Calculated properties

r2SCAN+rVV10 predicts that Na1 Np3 Rb3 S8 [R-3m, No. 166] has an occupied S 3p band center relative to the valence band maximum of -1.91 eV.
DFT (r2SCAN) gives Y2ScMg3 [P4/mmm] a R(450 nm) of 57 %, a R(550 nm) of 54 %, a R(633 nm) of 54 % and a R(650 nm) of 54 %.
r2SCAN+U predicts that As1 Fe1 O4 [Imma, No. 74] has a Curie–Weiss temperature of -231 K.
r2SCAN+rVV10 predicts that C12H10HgSe2 [P2_1/c, No. 14] has an effective mass of electrons of 2.50 mₑ.
DFT (r2SCAN) gives LaPtO3 [C2/m] a splitting of the top two valence bands of 0.86 eV.
r2SCAN+rVV10 predicts that K2 La2 Se6 U1 [C2/m, No. 12] has a magnetic moment of 0.00 μB/atom.
DFT (r2SCAN) gives Al2 Cu1 Ni1 Rh2 Ti2 [P-4m2, No. 115] a mean net atomic charge of Ti from Bader analysis of 1.46 e, a mean net atomic charge of Ni from Bader analysis of -0.91 e, a mean net atomic charge of Rh from Bader analysis of -2.25 e, a mean net atomic charge of Cu from Bader analysis of -0.80 e and a mean net atomic charge of Al from Bader analysis of 1.64 e.
DFT (r2SCAN) gives Np-237 Mossbauer data on Br8 Li2 Na1 Np1 [P-1, No. 2] a chemical isomer shift of neptunium with respect to NpAl2 of -16 mm/s.
DFT (r2SCAN) gives Ba1 Ga1 Mg2 Zn1 [I4mm, No. 107] an elastic constant C11 of 79.2 GPa, an elastic constant C12 of 10.4 GPa, an elastic constant C13 of 28.2 GPa, an elastic constant C33 of 51.5 GPa, an elastic constant C44 of 25.9 GPa and an elastic constant C66 of 21.1 GPa.
r2SCAN+U gives Fe1 K1 Na1 O3 [C2/c, No. 15] an energy separation to the next valence band of the same spin of 0.22 eV.
DFT (r2SCAN) predicts that FeNi [P63/mmc] has a Fe local moment of 2.90 μB and a Ni local moment of 0.81 μB. Experimentally, Fe0.5Ni0.5 (alloy, Fm-3m) has an ordered moment of 2.54 μB (single crystal, for Fe, 300 K, disordered, neutron scattering). Experimentally, FeNi (alloy, Fm-3m) has an ordered moment of 0.6 μB (for Ni, neutron diffuse scattering).
DFT (r2SCAN) gives PdAg5 [Cmmm] a bulk modulus B of 114 GPa.
DFT (r2SCAN) gives Ca1 Cu2 Ga4 Y1 [Amm2, No. 38] an Im ε_inter at ħω = 0.5 eV of 41, an Im ε_inter at ħω = 0.75 eV of 26, an Im ε_inter at ħω = 1 eV of 40, an Im ε_inter at ħω = 1.25 eV of 32, an Im ε_inter at ħω = 1.5 eV of 30 and an Im ε_inter at ħω = 2 eV of 25.
DFT (r2SCAN) gives Pt1 Rh2 Y3 Zn3 [P-62m, No. 189] a width of the photon-energy range with hyperbolic dispersion of 0.00 eV and a ⟨ε_2^inter⟩ (800–2500 nm) of 44.
DFT (r2SCAN) predicts that Co2 Fe1 Ga1 [P4/mmm, No. 123] has an average volume per atom of 11.7 Å³ per atom. Experimentally, Co2 Fe1 Ga1 (Fm-3m) has a volume of 11.80 Å³/atom (diffraction).
r2SCAN+rVV10 predicts that Cd1 Cl5 K3 [I4/mcm, No. 140] has an average volume per atom of 27.9 Å³ per atom.
DFT (r2SCAN) predicts that La1 Rh2 Zn4 [P4_2/mnm, No. 136] has a calculated band gap E_g of 0.00 eV.
DFT (r2SCAN) gives Co2 Zn1 [I4/mmm, No. 139] an avg. Bader vol. (Co) of 11.6 Å3 and an avg. Bader vol. (Zn) of 11.9 Å3.
DFT (r2SCAN) gives ordered YGe0.5Si0.5 [P2_1/m, No. 11] a plasma frequency ω_p of 3.71 eV, a v_F,rms of 5.06 ×10⁵ m/s, a ρλ of 18.6 ×10⁻¹⁶ Ω m², a lowest Drude plasma frequency of 1.85 eV, a maximum Drude plasma frequency of 5.52 eV and a resistivity × MFP along the best axis of 8.30 ×10⁻¹⁶ Ω m².
DFT (r2SCAN) predicts that Au2 Ho2 In1 [P4/mbm, No. 127] has an Im ε_inter at ħω = 0.5 eV of 55, an Im ε_inter at ħω = 0.75 eV of 51, an Im ε_inter at ħω = 1 eV of 39, an Im ε_inter at ħω = 1.25 eV of 31, an Im ε_inter at ħω = 1.5 eV of 24 and an Im ε_inter at ħω = 2 eV of 13.
DFT (r2SCAN) gives ZrAu6Al2 [P-3m1] an avg. Bader vol. (Zr) of 13.6 Å3, an avg. Bader vol. (Au) of 21.9 Å3 and an avg. Bader vol. (Al) of 7.7 Å3.
DFT (r2SCAN) gives C4 Lu4 Ni13 [Cmmm, No. 65] a R(450 nm) of 48 %, a R(550 nm) of 53 %, a R(633 nm) of 53 % and a R(650 nm) of 54 %.
DFT (r2SCAN) gives Ag3 Cu2 Se4 [P-1, No. 2] a worst-axis ρ_0λ of 32.0 ×10⁻¹⁶ Ω m².
DFT (r2SCAN) predicts that Cs2 O7 Pb2 Ti2 [P-3m1, No. 164] has a zz component of the Cs electric-field-gradient tensor in its principal axis system of 3.61 ×10²¹ V/m², a η of the EFG at Cs of 0.00, an abs(C_Q) for Cs of 0.299 MHz, a Cs NQR frequency ν_NQR (highest line) of 0.064 MHz, a zz component of the Pb electric-field-gradient tensor in its principal axis system of -34.3 ×10²¹ V/m² and a η of the EFG at Pb of 0.00.